Calculated properties

Mo$_3$Ba$_5$S$_{11}$ (space group Aem2) by r2SCAN+rVV10, with faces that a learned potential relaxed and DFT didn't => E$_{form}$ of a 5 nm particle from MLFF-relaxed slabs not re-relaxed in DFT -1.584 eV atom⁻¹
TlSe-type GaInTe$_2$ (space group I4/mcm), no spin by r2SCAN => formation energy per atom -0.36 eV atom⁻¹
Cd$_2$FeB$_2$F$_{14}$ (space group P-1) by HSEsol (remark: the magnetic order is undecided) => highest magnetic moment on any atom 3.23 μB, magnetization 0.18 T
InBiTeO$_6$ (space group P312) by r2SCAN => calculated bandgap energy 2.65 eV
ZrHfGe (space group P4/mbm) by r2SCAN => bulk elastic modulus 134 GPa
(100)-oriented SnCd$_{15}$Hg$_8$Se$_8$S$_{16}$ surface (space group P1) by r2SCAN+rVV10 => γ$_{surf}$ 0.31 J/m²
W$_2$Co$_2$K$_4$N$_7$ (space group P-1) by r2SCAN => formation energy per atom -0.40 eV atom⁻¹
Mg$_3$Sb$_2$ (trimagnesium diantimonide) (space group P31m) by PBEsol => G 8 GPa, tensile modulus 22 GPa; vs observed: Mg3Sb2 (P-3m1): shear modulus 15.7 GPa (resonant ultrasound spectroscopy), Young's modulus 41 GPa (approximate value)
(001)-oriented NiSc$_2$Ge$_6$ surface (space group C2/m), no spin by r2SCAN+rVV10 => γ$_{surf}$ 1.34 J/m²
(103)-oriented Cu$_2$Ca$_2$Si surface (space group I4/mmm) by r2SCAN (remark: perhaps lowered by a distortion) => γ$_{surf}$ 0.65 J/m²
GaIn$_2$As$_3$ (space group Imm2) by r2SCAN => G 34 GPa, tensile modulus 85 GPa
W$_6$Th$_2$BaSi$_6$C$_3$ (space group P4/mmm) by r2SCAN => formation energy per atom -0.35 eV atom⁻¹
Li$_2$C$_2$ (dilithium acetylide) (space group Immm) by QSGW with the vertex => QP energy gap at the vertex-corrected QSGW level 6.28 eV, smallest direct gap in vertex-corrected quasiparticle self-consistent GW 6.40 eV
NbTa (space group P4/nmm) by r2SCAN => atomic volume 18.0 Å³/atom
La7TbBi7IO32 (space group P1) by r2SCAN => atomic volume 14.7 Å³/atom
PtAl7F24 (space group P-1) by r2SCAN0 => calculated bandgap energy 4.25 eV
(100)-oriented Mo$_2$K$_3$O$_8$ surface (space group C2/c), on: anion by r2SCAN+U => E$_{ads}$(H) on an anion -2.43 eV
Ti7TeO16 (space group P1) by r2SCAN => net magnetization 0.00 μB per atom
Hf$_8$SrC$_2$N$_8$ (space group P2/m) by r2SCAN => density 10.78 g/cm3, energy relative to competing phases 15 meV/atom, E$_{coh}$ 7.33 eV atom⁻¹, DOS at the Fermi level 0.10 per eV per atom
Zr$_2$C (dizirconium carbide) (space group P-3m1), isolated O solute atom by r2SCAN => solution energy of O on the C site -5.73 eV, heat of solution of oxygen on the carbon sublattice at the solubility limit 0.40 eV, volume change per O atom substituting for C -3.0 Å3
LuY9Co8Al6 (space group Pm) by r2SCAN => bulk elastic modulus 70 GPa
(20-1)-oriented Lu$_{10}$Li$_{10}$O$_{19}$ surface (space group C2) by r2SCAN => γ$_{surf}$ 0.99 J/m²
Y$_2$Pb$_2$O$_7$ (space group Fd-3m) by HSE06 => HSE06 bulk modulus 163 GPa, G$_{HSE06}$ 81 GPa, HSE06 Young's modulus 208 GPa
Zr$_3$Au$_2$CaO$_8$ (space group P-3m1) by r2SCAN => density 7.27 g/cm3, E$_{coh}$ 6.32 eV atom⁻¹
Zn2GeSiN4 (space group I-4) by a hybrid's calculation of manganese's light (HSE06 ΔSCF on r2SCAN+U's structure, scaled to measurement) => Mn²⁺ emission energy 1.96 eV
PtIn2O4 (space group P21/c) by r2SCAN+rVV10 => calculated bandgap energy 0.50 eV
Sc2SnO (space group P3121) by r2SCAN => density 4.46 g/cm3, energy relative to competing phases 84 meV/atom, E$_{coh}$ 5.49 eV atom⁻¹, DOS at the Fermi level 0.06 per eV per atom
CuGe2As3 (space group Cc) by r2SCAN => bulk elastic modulus 72 GPa
MgP$_4$O$_{11}$ (magnesium ultraphosphate) (space group P-1) by HSE06 => calculated bandgap energy 7.43 eV
InB$_3$O$_5$ (space group P2$_1$2$_1$2$_1$) by HSE06 => formation energy per atom -2.24 eV atom⁻¹
(11-23)-oriented Re$_3$WZr$_2$ surface (space group R-3m) by r2SCAN => γ$_{surf}$ 3.01 J/m²
Hf$_3$Ge (space group P4$_2$/n) by r2SCAN => atomic volume 20.2 Å³/atom